First-principles data

LDA predicts that LiAuGa₂ (Fm3̄m) has a density of electronic states g(E) within roughly 0.2 eV on either side of the Fermi level of 0.256 states/eV per atom, a Fermi-surface average of v_F of 10.56 10⁵ m/s, a shear modulus (VRH average) of 14.30 GPa, a VRH Young's modulus of 40.65 GPa, an elastic tensor component C11 of 87.83 GPa and an elastic tensor component C12 of 85.33 GPa.

PBEsol+SOC predicts that Al₂AsSb (P4/mmm) has a theoretical energy band gap of 0.0 eV.

GGA-PBE predicts that CoNiPbS4 (Cm) (remark: doubtful: it includes the strain energy of another functional's geometry) has a formation energy per atom of -0.2 eV per atom.

GGA-PBE predicts that Mg₂AlVO₆ (Cc) has a volume of 12 Å³/atom.

GGA-PBE gives HfW₂N₃ (P2/m) a minimum first-shell coordination distance d_min of Hf of 2.215 angstrom and a maximum first-shell bond length around hafnium of 2.259 angstrom.

PBE+D3(BJ) predicts that an ultrathin sheet of Mo₃SnTe₈ (biaxially strained in plane by +2.4%) has an average nearest-neighbor distance of 2.784 angstrom, a thickness t measured between outermost atomic centres of 10.99 angstrom, a minimum first-shell coordination distance d_min of Sn of 2.951 angstrom and a maximum first-shell bond length around tin of 3.587 angstrom.

BLYP predicts that 4H-Ge (P6₃/mmc) (+3% biaxial (0001) strain at constant perpendicular cell length) has a strain energy E_s of 16.66 meV per atom and an average of the two in-plane principal stresses (tension taken as positive) of 3.259 GPa.

GGA-PBEsol gives CaCuP (P6₃/mmc) a density of electronic states g(E) within roughly 0.2 eV on either side of the Fermi level of 0.166 states/eV per atom.

GLLB-SC predicts that BaSrZr₂O₆ (P4/mmm) ((001) in-plane biaxial strain of +3.6%) (remark: doubtful) has a hole eff. mass (directional harmonic avg.) of 1.354 m_0.

GGA-PBE predicts that TiMoGe₂ (P6̄m2) has a density of electronic states g(E) within roughly 0.2 eV on either side of the Fermi level of 0.583 states/eV per atom and a Fermi-surface average of v_F of 3.633 10⁵ m/s.

GGA-PBE gives an ultrathin sheet of TiSn₂S₆ (biaxially strained in plane by +0.75%) a theoretical E_g (direct) of 0.974 eV.

GGA-PBE predicts that PbGeSTe (Pmmn) has a formation energy per atom of -0.3 eV per atom.

GGA-PBE predicts that BaSrNCl (R3m) has a theoretical energy band gap of 1.5 eV.

GGA-PBE gives Pb₃Zr₂S₇ (I4/mmm) an electron effective mass of 0.29 m_0.

GGA-PBE predicts that K2CoP2 (Cmcm) has a net magnetic moment μ of 0.2 μB per atom.

r²SCAN+D3(BJ) gives rutile TiO2 (P42/mnm) (-0.5% biaxial strain in the (001) plane) a static dielectric constant κ of 261. In experiments on unstrained TiO2 (rutile, P42/mnm), the static permittivity is 114 (pigment).

r²SCAN+rVV10 gives BeGeS3 (R3m) (-0.8% biaxial strain in the (0001) plane) a theoretical E_g (direct) of 1.393 eV.

GGA-PBE predicts that ErS (P6₃/mmc) has a volume of 22 Å³/atom. When ErS (Fm-3m) is measured, the volume is 20.15 Å³/atom (diffraction).

PET-MAD-S 1.6 (machine-learned potential) predicts that In₅YN₆ (P31m) has a lowest ω_opt(Γ) (< 0 if imaginary) of 92.21 cm-1.

r²SCAN gives ThMoB₄ (Cmmm) (remark: without LO-TO splitting) a highest-frequency Γ mode without LO–TO splitting of 868 cm-1.

vdW-DF2 predicts that Rh2CdSn (Fm-3m) (at 5 GPa) has a density of electronic states g(E) within roughly 0.2 eV on either side of the Fermi level of 0.685 states/eV per atom and a Fermi-surface average of v_F of 3.648 10⁵ m/s.

PBE0@PBE gives NaO (P-62m) (-1.6% biaxial strain in the (11-20) plane) a theoretical energy band gap of 4.7 eV.

GGA-PBEsol predicts that InAlNSb (R3m) (at 4 GPa) has a mass density of 5.682 g/cc, an average nearest-neighbor distance of 2.128 angstrom and a mean distance d_avg of the 3 nearest atoms from the In site of 2.257 angstrom.

r²SCAN gives HfTi3O8 (Immm) (+0.75% uniaxial strain along [010]) a theoretical E_g (direct) of 2.484 eV.